Ni₄TlPb₄Bi₈ (P2₁, #4) | r²SCAN | atomic volume 29.6 A^3/atom
Ba₂TeO₅ (Pnma, #62) | r²SCAN | modulus of rigidity 50 GPa | Young's modulus of elasticity 126 GPa
Zr2SnN (P63/mmc) | r²SCAN | ΔHf -1.22 eV per atom
La2SbS5 (Aea2) | HSE06 | theoretical smallest valence-to-conduction band separation at the same k-point 2.22 eV | theoretical band gap with SOC 2.16 eV
Ba₂₄Ca₂₄Mg₂₃Si₃P₄₆ (Cm, #8) | LAK | ΔHf -1.16 eV per atom
MgZn₈As₂Se₄S₂ (Imm2, #44) | r2SCAN+rVV10 | modulus of rigidity 31 GPa | Young's modulus of elasticity 81 GPa
Fe₂Si₄O₁₁ (P1̄, #2), element: Li | derived from the filling of voids (a learned potential's choice of filling) | specific capacity Q at full Li insertion 66 mAh/g
NaBa2La(CN2)4 (P422) | an estimate of Ce³⁺'s light (PBEsol ΔSCF and a learned potential's force constants, scaled to measurement) | estimated photon energy of 5d → 4f emission from trivalent cerium 1.96 eV